First-principles data

When SmRuGe (Pnma) is measured, the volume is 19.11 Å³/atom (diffraction). SmRuGe (P4/nmm) was studied in r²SCAN, where its mean atomic volume equals 21 Å3/atom.

Measurements on LaAuIn (P-62m) find a volume of 24.79 Å³/atom (diffraction). LaAuIn (Pnma) was studied in r²SCAN, where its mean atomic volume equals 26 Å3/atom.

Cu2FeInSe4 (I-42m) was studied in r²SCAN, where its mean atomic volume equals 23 Å3/atom.

MnPd2Pt (P4/mmm) was studied in r²SCAN, where its mean atomic volume equals 15 Å3/atom.

Within r²SCAN, Cs5TlF6 (C2/m) is found to have a mean atomic volume of 26 Å3/atom.

Tl3U2NpTe6 (C2/m) was studied in r²SCAN+rVV10, where its mean atomic volume equals 36 Å3/atom.

Within r²SCAN, NbNiSb (Pnma) is found to have a mean atomic volume of 17 Å3/atom.

Y2Zn5Sn (Cmcm) was studied in r²SCAN, where its mean atomic volume equals 19 Å3/atom.

Cs2PbAt2Cl2 (I4/mmm) was studied in r²SCAN+rVV10, where its mean atomic volume equals 44 Å3/atom.

Within r²SCAN, BaSr2CaNi (P4/mmm) is found to have a mean atomic volume of 43 Å3/atom.

Within r²SCAN, Sc2ZrFe4Ge4 (Immm) is found to have a mean atomic volume of 16 Å3/atom.

Within r²SCAN, Li4PaO5 (I4/m) is found to have a mean atomic volume of 10 Å3/atom.

Ca2Zn2In (Cmmm) was studied in r²SCAN, where its mean atomic volume equals 24 Å3/atom.

Within r²SCAN+rVV10, Na3SmDy2Se6 (C2/m) is found to have a mean atomic volume of 25 Å3/atom.

BiPtTe (P21/m) was studied in r²SCAN+rVV10, where its mean atomic volume equals 26 Å3/atom.

Within r²SCAN, LaRu2Zn3 (P6/mmm) is found to have a mean atomic volume of 17 Å3/atom.